Simulation summary

Crystal & Symmetry & Case & Functional & Volume per atom [Å³ per atom] & lab value \\
\hline
beta-Ge3N4 & P63/m & +0.75% biaxial strain in the (0001) plane & PET-MAD-S 1.6 (machine-learned potential) & 12 & - \\
NiFe & P-6m2 & -1.6% uniaxial strain along [1-100] & EAM (force field) & 11 & unstrained NiFe (P4/mmm): volume = 11.49 Å³/atom (diffraction) \\
WMo & Cmmm & - & DFT (PBEsol) & 16 & - \\
Zr$_{3}$P$_{2}$S$_{3}$ & #189 & -1% axial strain in the [0001] direction & PET-OMAD-S (machine-learned potential) & 19 & - \\
SnAuNi$_{2}$ & #63 & -2.4% (001) biaxial strain & PET-MAD-S 1.6 (machine-learned potential) & 14 & - \\
Si9Ge3N16 & P1 & - & DFT (r2SCAN) & 11 & - \\
NiPdGe$_{2}$ & #11 & -1% (001) biaxial strain & PET-MAD-S 1.6 (machine-learned potential) & 15 & - \\
Ge$_{5}$Sn & #119 & +1.5% axial strain in the [001] direction & GFN1-xTB (tight binding) & 26 & - \\